crystal, symmetry, case, method, result, measured
Si2CO6, C222, -, r2SCAN, mass density 2.626 g/cc; average nearest-neighbour interatomic distance 1.477 angstrom; lattice constant a 4.884 angstrom; b-axis lattice constant 8.105 angstrom; lattice parameter c 5.244 angstrom; mean C-site bond distance (CN = 4) 1.375 angstrom, -
RuMo, P3m1, -, PBE, atomic volume 14.9 Å³ per atom, -
eta-AuSn4, Ccce, "biaxial ε∥ = +1%, (001) plane", revTPSS, atomic volume 25.0 Å³ per atom, unstrained AuSn4 (Aea2): volume = 24.84 Å³/atom (diffraction)
MoTiSe2Te2, P3m1, -, r2SCAN+D3(BJ), formation enthalpy -0.71 eV/atom, -
BiVO3, P4mm, -, PBE, atomic volume 12.6 Å³ per atom, -
zincblende aluminium antimonide, -, "biaxial ε∥ = +1.5%, (111) plane", LDA, calculated minimum direct energy gap 1.015 eV, "unstrained AlSb (zincblende, F-43m): smallest direct gap = 2.22 eV (298 K, electroreflectance)"
Hf4PtCd, C2/m, -, r2SCAN, formation enthalpy -0.43 eV/atom, -
PtCoOSe, R3m, under uniaxial strain of +0.75% in the [1-100] direction, PBE, average transverse strain -0.211 %, -
elemental silver, Fm-3m, -, LDA, bulk modulus K 139 GPa, bulk modulus = 100 GPa (fcc)
Ba2MnCoO6, P4/mmm, -, r2SCAN, "near-Fermi-level density of states (DOS, window half-width ≈ 0.2 eV) 0.494 states/eV per atom; spin polarisation near the Fermi level -56.69 %; maximum local spin moment 2.807 Bohr magnetons", -
CdB2HfO6, R-3, +2.4% biaxial strain in the (0001) plane, PBEsol, calculated energy band gap 3.65 eV, -
rocksalt tantalum monocarbide, Fm-3m, -, RPBE, atomic volume 11.3 Å³ per atom, volume = 11.04 Å³/atom (diffraction)